* B1 PbS: PBE cell volume per atom 27 Å3/atom [experiment: volume = 26.06 Å³/atom (250 K, diffraction)]
* SbAs (space group R3m): SevenNet-0 (machine-learned potential) cell volume per atom 27 Å3/atom [experiment: SbAs (R-3m): volume = 25.35 Å³/atom (diffraction)]
* RuCo (space group P3m1): PBEsol cell volume per atom 12 Å3/atom
* InGa3N3As (space group P3m1), uniaxial strain ∥ [0001]: -1.2%: GFN1-xTB (tight binding) cell volume per atom 16 Å3/atom
* PbSb2O6-type CaSb2O6, biaxially strained by +2.4% in the (10-10) plane: PBEsol cell volume per atom 14 Å3/atom [experiment: unstrained CaSb2O6 (P-31m): volume = 13.27 Å³/atom (294 K, diffraction)]
* Fe2Pt2PdNi (space group Cm): PET-OMat-S (machine-learned potential) cell volume per atom 13 Å3/atom
* Sc5Ga2N7 (space group C2/m): MACE-MPA-0 (machine-learned potential) cell volume per atom 11 Å3/atom
* SnGe (space group I-4m2): LAK cell volume per atom 25 Å3/atom
* TiW (space group Cmmm), -3% uniaxial strain along [010]: r²SCAN cell volume per atom 16 Å3/atom
* CoNiO2 (space group R-3m), +0.75% uniaxial strain along [0001]: PBEsol cell volume per atom 9 Å3/atom
* Sn3Ge3N8 (space group P-6): PET-MAD-S 1.6 (machine-learned potential) cell volume per atom 14 Å3/atom
* AlGa3N2Sb2 (space group Cm), at a pressure of 1.5 GPa: PBEsol cell volume per atom 17 Å3/atom
* CoCuAl (space group F-43m), biaxially strained by +1% in the (111) plane: MACE-MPA-0 (machine-learned potential) cell volume per atom 14 Å3/atom
* Si3GeO8 (space group P1): MACE-MPA-0 (machine-learned potential) cell volume per atom 18 Å3/atom
* gamma-GaSe (space group R3m), biaxially strained by -1% in the (0001) plane: PBE+D3 cell volume per atom 25 Å3/atom [experiment: unstrained GaSe (P63/mmc): volume = 24.24 Å³/atom (diffraction)]
* TiWZn6 (space group P4/mmm), biaxially strained by +2% in the (001) plane: PET-OMat-S (machine-learned potential) cell volume per atom 15 Å3/atom
* HfAgGa2 (space group P4/mmm), biaxially strained by -3% in the (001) plane: PBE cell volume per atom 17 Å3/atom
* Co4HfZrSi4 (space group C2/m), uniaxial strain ∥ [100]: +2%: PBEsol cell volume per atom 13 Å3/atom
* 24R-SiC (space group R3m): Vashishta (force field) cell volume per atom 10 Å3/atom [experiment: volume = 10.37 Å³/atom (24-layer polytype, diffraction)]
* Sb2IrCoO6 (space group P4mm): rev-vdW-DF2 cell volume per atom 12 Å3/atom
* CaInAs (space group P6_3/mmc): PET-MAD-S 1.6 (machine-learned potential) cell volume per atom 25 Å3/atom
* HfVN2 (space group P-6m2): PBE cell volume per atom 10 Å3/atom
* Si3As4 (space group P31c), biaxially strained by -3.6% in the (0001) plane: r²SCAN cell volume per atom 22 Å3/atom
* zircon (ZrSiO4), biaxially strained by +1.5% in the (100) plane: PBE cell volume per atom 11 Å3/atom [experiment: unstrained ZrSiO4 (I41/amd): volume = 10.97 Å³/atom (diffraction)]